First-principles data

Crystal	Space group	System	expt.	Functional	Remark	Result
1T-titanium(IV) selenide	-	-	-	DFT (LDA)	without LO-TO splitting	highest phonon wavenumber at q = 0 (without LO–TO splitting) 316 1/cm
YNi2Si2	No. 139	+2% uniaxial strain along [001], other dimensions held	-	DFT (PBEsol)	-	calculated energy gap 0.00 eV
WMoN2	No. 25	-	-	r2SCAN+SOC	-	N(E) within ~0.2 eV of E_F 0.517 states/eV per atom; mean carrier speed at the Fermi energy 5.345 10⁵ m/s
gold (Au)	No. 166	-	-	DFT (r2SCAN)	-	N(E) within ~0.2 eV of E_F 0.279 states/eV per atom; mean carrier speed at the Fermi energy 13.63 10⁵ m/s
KLiTa2O6	R3	-	-	MACE-MPA-0 (machine-learned potential)	-	cell volume per atom 12.9 Å³ per atom
ZrTiSe4	-	2D slab, +1% biaxial strain in its plane	-	MS2	-	valence band maximum below the vacuum level 5.47 eV
HfZrO4	Pc	-	-	PBE0@PBE	-	calculated energy gap 6.42 eV
rock-salt HfC	Fm-3m	+1% biaxial strain in the (110) plane	unstrained HfC (cubic, Fm-3m): density 12.76 g/cm³ (theoretical (fully dense))	DFT (PBEsol)	-	volumetric mass density 12.77 g/cm^3; mean nearest-neighbour distance 2.308 Å; minimum first-shell coordination distance d_min of C 2.308 Å; first-shell C bond distance (max.) 2.326 Å; relative change in the (110) interplanar spacing -0.522 %
Nb5C2N3	R-3m	-	-	DFT (PBEsol)	doubtful: it includes the strain energy of another functional's geometry	E_form -1.02 eV/atom
In2GaSb2As	No. 8	-	-	DFT (PBE)	-	volumetric mass density 5.361 g/cm^3; mean nearest-neighbour distance 2.632 Å; lattice constant a 14.84 Å; length of lattice vector b 4.486 Å; lattice parameter c 6.351 Å; β angle of the conventional unit cell 115.1 °
HfTi3AlN3	No. 164	-1% uniaxial strain along [0001]	-	DFT (LDA)	-	lattice constant a 3.002 Å; lattice parameter c 23.26 Å; volumetric mass density 7.156 g/cm^3; mean nearest-neighbour distance 2.176 Å; minimum first-shell coordination distance d_min of N 2.049 Å; first-shell N bond distance (max.) 2.167 Å
ScYAl2O6	No. 164	+0.8% biaxial strain in the (11-20) plane	-	DFT (PBEsol)	-	calculated energy gap 3.83 eV
TaNbP2	No. 44	-0.5% uniaxial strain along [100]	-	DFT (PBE)	-	lattice constant a 3.316 Å; length of lattice vector b 3.355 Å; lattice parameter c 11.45 Å; volumetric mass density 8.756 g/cm^3; mean nearest-neighbour distance 2.537 Å; minimum first-shell coordination distance d_min of Nb 2.533 Å
CaMg2Bi2	P-3m1	-	-	HSE06@PBE	-	calculated direct gap E_g,dir 1.164 eV
rock-salt TiN	Fm-3m	-	bulk modulus 318 GPa (rock-salt)	RPBE	-	B_0 262 GPa
CuInSnO4	No. 26	at 5 GPa	-	DFT (r2SCAN)	-	first-shell Cu bond distance (max.) 2.249 Å; ΔV/V_0 -3.546 %
KAuSeO6	P312	at 12 GPa	-	DFT (PBE)	-	lattice constant a 5.021 Å; lattice parameter c 5.316 Å; volumetric mass density 5.881 g/cm^3; mean nearest-neighbour distance 1.905 Å; minimum first-shell coordination distance d_min of Au 1.998 Å; first-shell Au bond distance (max.) 1.998 Å
indium monophosphide (InP)	-	-	volume 25.27 Å³/atom (diffraction)	TPSS	-	cell volume per atom 26.3 Å³ per atom
indium(II) selenide (InSe)	No. 160	+1.5% biaxial strain in the (0001) plane	-	PBE+D3(BJ)	-	relative change in the (0001) interplanar spacing -1.215 %
ZrHf3Si2Ge2	No. 6	-	-	DFT (PBEsol)	-	volumetric mass density 9.933 g/cm^3; mean nearest-neighbour distance 2.592 Å; lattice constant a 5.285 Å; length of lattice vector b 3.761 Å; lattice parameter c 7.443 Å; β angle of the conventional unit cell 110.7 °
Ru3Rh2Al5	No. 123	+2% biaxial strain in the (100) plane	-	SevenNet-0 (machine-learned potential)	-	cell volume per atom 13.8 Å³ per atom
GeHf3O8	No. 5	-	-	DFT (PBEsol)	-	calculated energy gap 4.61 eV
Cu2AuBi	No. 216	-	-	DFT (PBE)	-	cell volume per atom 18.5 Å³ per atom
cadmium(II) telluride (CdTe)	-	on the lattice of HgTe	unstrained CdTe (F-43m): band gap 1.5 eV (bulk)	hybrid DFT (HSE06)	-	calculated energy gap 1.54 eV
Sn4GeS5Se5	No. 156	-4.5% biaxial strain in the (0001) plane	-	PET-OMat-S+D3(BJ) (machine-learned potential)	-	strain energy 43.22 meV/atom; average in-plane stress (tensile positive) -6.944 GPa
Ga5Al3P4As4	Cm	-	-	DFT (PBEsol)	without LO-TO splitting	highest phonon wavenumber at q = 0 (without LO–TO splitting) 423 1/cm
HfZrCoP	No. 11	-	-	PW91	-	N(E) within ~0.2 eV of E_F 0.772 states/eV per atom
MoNbSe4	P-6m2	-	-	PBE+D3(BJ)	-	cell volume per atom 20.4 Å³ per atom
cubic cadmium(II) selenide	No. 216	-	band gap 1.7 eV (zincblende, 300 K)	HSE06@PBE	-	calculated energy gap 1.33 eV
dipotassium hexachlorotungstate (K2WCl6)	No. 225	at 1 GPa	-	DFT (r2SCAN)	-	DOS(E_F) 1.277 states/eV per atom
Li2SrNb2O7	No. 139	+1.5% uniaxial strain along [001]	unstrained Li2SrNb2O7 (I4/mmm): a = 3.958, c = 18.011 Å (diffraction)	DFT (PBE)	-	lattice constant a 3.969 Å; lattice parameter c 18.60 Å; volumetric mass density 4.527 g/cm^3; mean nearest-neighbour distance 2.049 Å; minimum first-shell coordination distance d_min of Li 2.084 Å; first-shell Li bond distance (max.) 2.084 Å
SnGe2Si3N8	No. 6	+2% uniaxial strain along [001], other dimensions held	-	DFT (PBE)	-	low-frequency dielectric constant 10.2